Li8PbO6 (space group R-3), -1.6% uniaxial strain along [0001]; WC; atomic volume: 9.4 Å³ per atom; vs observed: unstrained Li8PbO6 (R-3): volume = 9.24 Å³/atom (diffraction)
HfZr (space group P-6m2), -4.5% biaxial strain in the (0001) plane; TPSS; electronic DOS in a window of about ±0.2 eV centered on the Fermi energy: 1.000 states/eV per atom; average electron speed at the Fermi level: 3.087 10⁵ m/s
TiCoCuAl (space group Pmmm); PBEsol; atomic volume: 12.7 Å³ per atom
GaAlP2 (space group R3m); PBEsol; static relative permittivity: 11.6
delafossite YCuO2 (space group R-3m), uniaxial strain ε = -0.5% along [0001]; PBEsol; energy relative to the unstrained structure: 0.274 meV per atom; uniaxial stress (tension positive): -1.090 GPa
EuVO2S (space group P4/mmm); MACE-MPA-0 (machine-learned potential); incompressibility: 112 GPa
Gd3Ni2Ga5Ge4 (space group Immm); PBE+U; net magnetic moment μ: 1.53 Bohr magnetons per atom
Li2TaNbO6 (space group R3); GW (G0W0 from PBE); computed lowest direct bandgap: 5.082 eV
BaHgGeSe4 (space group Ama2), strained +5.4% in shear between [001] and [010]; HSE06@PBE; computed lowest direct bandgap: 2.200 eV; vs observed: unstrained BaHgGeSe4 (orthorhombic, Ama2): band gap = 2.49 eV
WAsI (space group P-6m2); PBE (remark: doubtful: it includes the strain energy of another functional's geometry); ΔEf: 0.46 eV/atom
rock-salt CeSb, biaxially strained by +2% in the (001) plane; TPSS; electronic DOS in a window of about ±0.2 eV centered on the Fermi energy: 3.926 states/eV per atom; average electron speed at the Fermi level: 0.563 10⁵ m/s; spin polarisation in the vicinity of the Fermi level: 93.03 %; largest atomic spin magnetic moment: 0.791 Bohr magnetons; energy relative to the unstrained structure: 8.123 meV per atom; mean biaxial stress (tension positive): 3.014 GPa; vs observed: unstrained CeSb (Fm-3m): ordered moment = 2 μB (for Ce, roughly)
MnFeNi2 (space group P4/mmm), biaxially strained by -3% in the (001) plane; PBEsol; relative change in the (001) interplanar spacing: 2.889 %
MgHg3Se2Te2 (space group P3m1); PET-OMat-S (machine-learned potential); ΔEf: -0.37 eV/atom
WSnSi (space group Cm); LDA; atomic volume: 16.1 Å³ per atom
InGa3O6 (space group Cm); PET-OMat-S (machine-learned potential); atomic volume: 11.9 Å³ per atom
TiZn (space group Pm-3m), cell parameters taken from MnZn; PBEsol; incompressibility: 251 GPa